Computed values

CdHgBr2I2 in Pmm2 | LDA | average volume per atom: 33.3 Å³/atom
NiAs-type SnCu, +0.5% [0001] uniaxial strain | PBEsol | average DOS within approximately ±0.2 eV of the Fermi level: 0.315 states/eV per atom | average band velocity magnitude at E_F: 11.26 10⁵ m/s | E_strained − E_unstrained: 0.255 meV per atom | σ_uniaxial (tensile > 0): 0.785 GPa
orthorhombic KLaRu2O6 in Amm2 | MACE-MPA-0 (machine-learned potential) | lowest Γ-point phonon frequency excluding acoustic modes (imaginary reported as negative): 88.80 cm^-1
tetragonal LaRh2InSb in I4mm | MACE-MPA-0 (machine-learned potential) | B_0: 76 GPa
rock-salt TiN in Fm-3m | r²SCAN | average volume per atom: 9.5 Å³/atom [experiment: volume 9.51 Å³/atom (diffraction)]
hexagonal TaLiS2 in P63/mmc | PBEsol | average volume per atom: 18.4 Å³/atom
orthorhombic TiVSi4 in F222, (100) in-plane biaxial strain of -2% | r²SCAN | average volume per atom: 12.8 Å³/atom
monoclinic Ti4PtSi3 in Pm | MACE-MPA-0 (machine-learned potential) | E_form: -0.75 eV atom⁻¹
V2HfTa2C5 in Immm, +1.6% biaxial strain in the (010) plane | r²SCAN (remark: doubtful: the k-mesh, or the interpolation on it, may be too coarse) | average DOS within approximately ±0.2 eV of the Fermi level: 0.371 states/eV per atom
monoclinic ordered Hf0.5Ti0.5B in P21/m, (001) in-plane biaxial strain of +0.5% | PBEsol | calculated energy band gap: 0.00 eV
Ba2SrP2O8 in R-3m | PBEsol | m_e*: 0.85 m_e
B2 CoGa in Pm-3m | r²SCAN | average volume per atom: 11.5 Å³/atom [experiment: volume 11.92 Å³/atom (diffraction)]
hexagonal SbVS4 in P63/mmc, spin-unpolarized | PBE+D3(BJ) | average DOS within approximately ±0.4 eV of the Fermi level: 0.645 states/eV per atom | relative energy vs. FM start: 74.31 meV per V atom
tetragonal FeCo2Pd in P4/mmm | EAM (force field) | B_0: 166 GPa
orthorhombic perovskite LaInO3, (001) in-plane biaxial strain of +1% | PBE | E_strained − E_unstrained: 1.657 meV per atom | mean in-plane normal stress in the tension-positive convention: 1.993 GPa
Pb2Nb2O7 in Fd-3m, -2.4% biaxial strain in the (001) plane, other dimensions held | LDA | m_e*: 0.88 m_e
monoclinic InNbO4 in C2/m | HSE06@PBE | calculated minimum direct energy gap: 5.832 eV
TiSiO4 in F-43m | HSE06 | calculated energy band gap: 5.69 eV
TiO2(B) | PET-OMat-S (machine-learned potential) | average volume per atom: 12.2 Å³/atom [experiment: TiO2 (P42/mnm): volume 10.40 Å³/atom (diffraction)]
orthorhombic BeS2 in Cccm, (001) in-plane biaxial strain of +3% | PBE+D3 | reciprocal of the direction-averaged inverse hole effective mass: 0.278 m_e
Bi3SbTe6, sheet, -1.2% biaxial strain in its plane | PET-OMat-S (machine-learned potential) | E_strained − E_unstrained: 1.868 meV per atom | average in-plane stress (tensile positive): -0.757 N/m
normal spinel Mg2TiO4 in Fd-3m | PBE | average volume per atom: 10.8 Å³/atom
diamond-cubic Ge in Fd-3m | r²SCAN | average volume per atom: 22.9 Å³/atom [experiment: volume 22.64 Å³/atom (298 K, diffraction)]
tetragonal YGaAl2N4 in P-42m | HSE06 | calculated energy band gap: 3.02 eV
tetragonal ordered Hf0.5Zr0.5O2 in I-4m2, shear strain of +3% between the [110] and [001] directions | optB88-vdW | E_strained − E_unstrained: 0.868 meV per atom | tangential stress: 0.651 GPa
orthorhombic Cs2TeSe2 in Cmc21 | LDA | reciprocal of the direction-averaged inverse hole effective mass: 1.269 m_e
LaYTe6, nanosheet, under an in-plane biaxial strain of +1.5% | PET-OMat-S (machine-learned potential) | E_strained − E_unstrained: 5.631 meV per atom | average in-plane stress (tensile positive): 2.419 N/m
L12 LuAl3 | PBEsol | average volume per atom: 17.8 Å³/atom
rhombohedral NbReS2Se2 in R3m, (0001) in-plane biaxial strain of +1% | PBE+D3(BJ) | lattice strain perpendicular to the (0001) planes: -0.221 %
trigonal ordered GaTe0.125Se0.875 in P3m1, +0.5% [11-20] uniaxial strain | PBE+D3(BJ) | E_strained − E_unstrained: 0.126 meV per atom | σ_uniaxial (tensile > 0): 0.404 GPa
tetragonal TiNbN2 in P4/mmm, +1% [100] uniaxial strain | MACE-MPA-0 (machine-learned potential) | E_strained − E_unstrained: 0.715 meV per atom | σ_uniaxial (tensile > 0): 2.222 GPa
R8 Si in R-3, -0.5% uniaxial strain along [0001] | PET-OMAD-S (machine-learned potential) | E_strained − E_unstrained: 0.203 meV per atom | σ_uniaxial (tensile > 0): -0.687 GPa